Computed values

## TiSnPtS6 (R3)
LDA results
cell volume per atom: 19 Å3/atom

## TaNbN (Cm), +0.75% biaxial strain in the (001) plane
r²SCAN results
cell volume per atom: 14 Å3/atom

## Ag2Au4InMg4Pb (P2/m, monoclinic)
PET-OMat-S (machine-learned potential) results
cell volume per atom: 20 Å3/atom

## BiCu2LaO2Te2 (Cmm2, orthorhombic), ordered, space group Cmm2
r²SCAN results
cell volume per atom: 20 Å3/atom

## magnesium gallium tin nitride (MgGa2SnN4) (Pmm2, orthorhombic)
PBEsol results
cell volume per atom: 12 Å3/atom

## Sc2SiTe5Y3 (C2/m, monoclinic), +1.6% (010) biaxial strain
PET-OMat-S (machine-learned potential) results
cell volume per atom: 30 Å3/atom

## niobium platinum sulfide (NbPt3S8) (P-3m1, trigonal), +2.4% (0001) biaxial strain
GFN1-xTB (tight binding) results
remark: doubtful: it relaxed to a cell whose proportions differ from the given one's by over 8%
cell volume per atom: 17 Å3/atom

## GeIn2O6Pt (R3, rhombohedral)
vdW-DF2 results
cell volume per atom: 14 Å3/atom

## Ti-Ni-Al compound Ti3Ni5Al2 (P4/mmm, tetragonal)
PBEsol results
cell volume per atom: 13 Å3/atom

## Fe2S6Te (P42/mnm, tetragonal)
PBEsol results
cell volume per atom: 18 Å3/atom

## Zr2NiRu (Pmc21)
r²SCAN results
cell volume per atom: 17 Å3/atom

## Cr-Ni compound CrNi5 (P4/mmm, tetragonal)
MEAM (force field) results
cell volume per atom: 11 Å3/atom

## Nb3Au2 (I4/mmm), +1% biaxial strain in the (001) plane
PBEsol results
cell volume per atom: 17 Å3/atom
experimental value: unstrained Nb3Au2 (I4/mmm): volume = 17.34 Å³/atom (diffraction)

## cubic magnesium stannide
r²SCAN results
cell volume per atom: 26 Å3/atom
experimental value: volume = 25.73 Å³/atom (diffraction)

## aluminum sulfide (Al5S6) (C2/m, monoclinic)
PET-OMat-S (machine-learned potential) results
cell volume per atom: 18 Å3/atom

## Na2AgAsSeS3 (Cm)
MACE-MPA-0 (machine-learned potential) results
cell volume per atom: 25 Å3/atom

## Ag5Se2Cl (C2/m)
PET-OMat-S (machine-learned potential) results
cell volume per atom: 22 Å3/atom

## Pt5Au (Cmmm)
PBEsol results
cell volume per atom: 15 Å3/atom

## scandium bismuth antimonide (ScBi2Sb) (Cmc21, orthorhombic)
MACE-MPA-0 (machine-learned potential) results
remark: doubtful: it relaxed to a cell whose proportions differ from the given one's by over 8%
cell volume per atom: 28 Å3/atom

## CdHgSeTe (R3m)
HSE06 results
cell volume per atom: 32 Å3/atom

## Fe-Co-Pt compound FeCo4Pt (F-43m, cubic)
PBEsol results
cell volume per atom: 12 Å3/atom

## Zn2Si2PSb2As (C2), +3% biaxial strain in the (001) plane
CHGNet 0.3.0+D3(BJ) (machine-learned potential) results
remark: doubtful: it relaxed to a cell whose proportions differ from the given one's by over 8%
cell volume per atom: 23 Å3/atom

## Zr3Ga3Al2 (Pmmm)
r²SCAN results
cell volume per atom: 18 Å3/atom

## Zr3TiO8 (I-42m), -0.8% biaxial strain in the (001) plane
HSE06 results
cell volume per atom: 11 Å3/atom